First-principles data

With r2SCAN+rVV10, we obtain for a (0001)-oriented Ge1 O3 Pb1 surface in R$\bar{3}$ (against: CdTe) a semilocal ionisation energy of 5.03 eV and a semilocal electron affinity of 1.71 eV. With r2SCAN+rVV10, we obtain for a (001)-oriented F6 In1 Sc1 surface in P2/c (against: InP) a semilocal ionisation energy of 9.69 eV and a semilocal electron affinity of 3.28 eV. Calculations on the (0001) surface of HgCd2F6 in P-3m1 with r2SCAN+rVV10 yield a semilocal ionisation energy of 8.25 eV and a semilocal electron affinity of 5.74 eV. With r2SCAN+rVV10, we obtain for a (111)-oriented half-Heusler HfPtGe surface a semilocal ionisation energy of 4.46 eV and a semilocal electron affinity of 3.17 eV. Calculations on a (110)-oriented Al1 Br1 Se2 Tl2 surface in I$\bar{4}$m2 with r2SCAN+rVV10 yield a semilocal ionisation energy of 5.30 eV and a semilocal electron affinity of 3.91 eV. With r2SCAN+rVV10, we obtain for a (001)-oriented Cl1 O1 Tl1 surface in Pmmn a semilocal ionisation energy of 7.72 eV and a semilocal electron affinity of 6.58 eV. With r2SCAN+rVV10, we obtain for the (100) surface of Li2BaTiS4 in I-42m a semilocal ionisation energy of 6.72 eV and a semilocal electron affinity of 4.33 eV. With r2SCAN+rVV10, we obtain for a (11$\bar{2}$0)-oriented N2 Ti1 Zn1 surface in P3m1 a semilocal ionisation energy of 4.65 eV and a semilocal electron affinity of 3.27 eV. Calculations on a (001)-oriented Cu2 Ge1 O4 Zn1 surface in P2/c with r2SCAN+rVV10 yield a semilocal ionisation energy of 5.03 eV and a semilocal electron affinity of 3.89 eV. Calculations on a (001)-oriented F16 Mg1 Ni1 Sb2 surface in P$\bar{1}$ with r2SCAN+rVV10 yield a semilocal ionisation energy of 11.13 eV and a semilocal electron affinity of 9.50 eV. Calculations on the (100) surface of TlAsS2 in P21/c with r2SCAN+rVV10 yield a semilocal ionisation energy of 5.01 eV and a semilocal electron affinity of 3.27 eV. Calculations on a (001)-oriented Cl4 O2 Tl2 Zn1 surface in C2/m with r2SCAN+rVV10 yield a semilocal ionisation energy of 7.71 eV and a semilocal electron affinity of 6.01 eV. With r2SCAN+rVV10, we obtain for the (100) surface of LiGaSnO4 in P4122 (atoms: as cut) a semilocal ionisation energy of 8.40 eV and a semilocal electron affinity of 5.37 eV. Calculations on a (110)-oriented half-Heusler HfRhSb surface with r2SCAN+rVV10 yield a semilocal ionisation energy of 4.35 eV and a semilocal electron affinity of 3.10 eV. Calculations on the (0001) surface of In2Ga2Sn5S16 in P-3m1 (atoms: as cut) with r2SCAN+rVV10 yield a semilocal ionisation energy of 6.89 eV and a semilocal electron affinity of 6.83 eV. Calculations on the (100) surface of Ge2SeS in P21/m with r2SCAN+rVV10 yield a semilocal ionisation energy of 4.91 eV and a semilocal electron affinity of 3.69 eV. As measured, Ge2SeS (alloy, Pnma) has an ionisation energy of 5.6 eV (XPS).